Computed values

* tetragonal Ni14O15 (I4/m, No. 87): r²SCAN bulk modulus 208 GPa
* triclinic Mg3W3Si4O10S6F2 (P-1, No. 2): r2SCAN+rVV10 bulk modulus 70 GPa
* rhombohedral Li2Sn2Te3 (R-3m, No. 166): r2SCAN+rVV10 bulk modulus 39 GPa
* HgZnI4 (I41cd): r²SCAN bulk modulus 6 GPa
* monoclinic SmVO4 (P21/c, No. 14): r2SCAN+U bulk modulus 117 GPa [lab value: SmVO4 (I41/amd): bulk modulus = 129 GPa (powder, high-pressure X-ray diffraction in methanol-ethanol-water)]
* orthorhombic WMn3B4 (Amm2, No. 38): r²SCAN bulk modulus 226 GPa
* hexagonal NaVW2S6 (P63/mcm, No. 193): r2SCAN+rVV10 bulk modulus 54 GPa
* cubic Ra8Hg4Sn3Bi (Pm-3m, No. 221): GGA-PBEsol bulk modulus 26 GPa
* orthorhombic CdAl2SnN4 (Pmn21, No. 31): r2SCAN+rVV10 bulk modulus 173 GPa
* Mo3SBr3 (R-3): r²SCAN bulk modulus 18 GPa
* LaPr4Ga (P-3m1): r²SCAN bulk modulus 32 GPa
* trigonal Bi4CdS7 (P-3m1, No. 164): r2SCAN+rVV10 bulk modulus 39 GPa
* orthorhombic Nb2Ge (Pmmn, No. 59): r²SCAN bulk modulus 182 GPa
* trigonal CmMnCo2Sn2 (P-3m1, No. 164): r²SCAN bulk modulus 87 GPa
* tetragonal CuBeSe2 (I-42d, No. 122): GGA-PBEsol bulk modulus 78 GPa
* monoclinic Sc2Mo2C3 (C2/m, No. 12): r²SCAN bulk modulus 168 GPa
* orthorhombic Y2InSbO7 (Imma, No. 74): r²SCAN bulk modulus 178 GPa
* monoclinic RbTlCdTe3 (Cc, No. 9): r2SCAN+rVV10 bulk modulus 21 GPa
* tetragonal RbGaSnTe4 (P4/nbm, No. 125): r2SCAN+rVV10 bulk modulus 14 GPa
* monoclinic Lu2HfS5 (C2/m, No. 12): r2SCAN+rVV10 bulk modulus 50 GPa
* orthorhombic RbSnBi (Pnma, No. 62): r²SCAN bulk modulus 10 GPa
* LiBrO3 (Pnma): r²SCAN bulk modulus 41 GPa
* orthorhombic Cu5NiGa2S8 (Imm2, No. 44): r²SCAN bulk modulus 72 GPa
* monoclinic Be3Si2O7 (P21, No. 4): r²SCAN bulk modulus 120 GPa
* orthorhombic Cs3In2Sb3 (Cmcm, No. 63): r2SCAN+rVV10 bulk modulus 16 GPa
* orthorhombic Hf2Ge3 (Pmmn, No. 59): r2SCAN+rVV10 bulk modulus 130 GPa
* BeGa2SnN4 (I-42m): r2SCAN+rVV10 bulk modulus 185 GPa
* orthorhombic GaAlO3 (Pna21, No. 33): r²SCAN bulk modulus 213 GPa
* NiSc5N4 (P63/mmc): r²SCAN bulk modulus 166 GPa
* orthorhombic FeB (Pnma, No. 62): GGA-PBEsol bulk modulus 318 GPa [lab value: bulk modulus = 248 GPa (powder, X-ray diffraction in a diamond anvil cell to 24 GPa)]
* TaRuSb (F-43m): r²SCAN bulk modulus 192 GPa
* Cu3VSe4 (P-43m): r2SCAN+rVV10 bulk modulus 43 GPa